Computed values

Cs$_2$AgCuO$_2$ [Fmmm, #69]
functional: HSE
theoretical minimum direct energy gap: 2.58 eV

Ni$_3$Cm$_4$O$_9$ [C2/m, #12]
functional: HSE
theoretical minimum direct energy gap: 2.99 eV

TlY2Cl7 [Cm]
functional: HSE
theoretical minimum direct energy gap: 5.35 eV
density ρ: 3.45 g/cm3
ΔE vs. competing phases: 42 meV per atom
observed: TlY2Cl7 (phase not stated): density 3.77 g/cm³ (single crystal, 5% Ce-doped)

CaSiN2 [P3121]
functional: r²SCANh
theoretical minimum direct energy gap: 5.14 eV
density ρ: 3.29 g/cm3
observed: CaSiN2 (orthorhombic, Pbca): optical gap 4.16 eV (approximate value, diffuse reflection spectrum)

Ba3CoO5 [I4/mcm]
functional: r²SCAN+rVV10
theoretical minimum direct energy gap: 0.77 eV

BOBr [I4/m, #87]
functional: r²SCAN
theoretical minimum direct energy gap: 4.42 eV

Cs2Pb(SeO3)2 [R-3m]
functional: HSE
theoretical minimum direct energy gap: 4.66 eV
density ρ: 5.20 g/cm3
ΔE vs. competing phases: 3 meV per atom

RbBiO$_2$ [C2/c, #15]
functional: HSE
theoretical minimum direct energy gap: 3.05 eV

half-Heusler LiMgP [F-43m]
functional: LAK
theoretical minimum direct energy gap: 3.79 eV

BaSrS$_4$ [C2/m, #12]
functional: HSE
theoretical minimum direct energy gap: 2.99 eV

NaHf$_2$VF$_{11}$ [C2/m, #12]
functional: r²SCAN
theoretical minimum direct energy gap: 2.34 eV

Li$_2$BaGeS$_4$ [I$\bar{4}$2m, #121]
functional: HSE
theoretical minimum direct energy gap: 3.22 eV
observed: band gap 3.66 eV (powder)

Hg2V3F12 [C2/m]
functional: r²SCAN+U
theoretical minimum direct energy gap: 0.56 eV

CsCl [Cmmm]
functional: GGA-PBE
theoretical minimum direct energy gap: 4.38 eV
observed: CsCl (Pm-3m): band gap 8.3 eV

YScCl3 [C2/m]
functional: HSE
theoretical minimum direct energy gap: 1.29 eV

PbSeO3 [P21/c]
functional: GGA-PBE
theoretical minimum direct energy gap: 3.48 eV
observed: PbSeO3 (P21/m): band gap 3.17 eV

FeOF [Cm]
functional: HSE
theoretical minimum direct energy gap: 3.75 eV
density ρ: 4.52 g/cm3
observed: FeOF (rutile, P42/mnm): density 4.56 g/cm³ (X-ray density, X-ray cell)

NaScCoH5 [P4/nmm]
functional: HSE
theoretical minimum direct energy gap: 1.26 eV

NH$_4$I$_7$ [R3m, #160]
functional: HSE
theoretical minimum direct energy gap: 2.65 eV

Ba2CuF6 [Cmce]
functional: r²SCAN+rVV10
theoretical minimum direct energy gap: 1.40 eV

ZnMoO4 [P3121]
functional: HSE
theoretical minimum direct energy gap: 5.59 eV
observed: ZnMoO4 (P2/c): band gap 3.17 eV (powder, diffuse reflectance)

LiTlO$_2$ [I$\bar{4}$2d, #122]
functional: r²SCAN
theoretical minimum direct energy gap: 0.88 eV

CsNaS [P4/nmm, #129]
functional: HSE
theoretical minimum direct energy gap: 3.73 eV

RbNa$_3$SnO$_3$ [P2$_1$, #4]
functional: HSE
theoretical minimum direct energy gap: 3.03 eV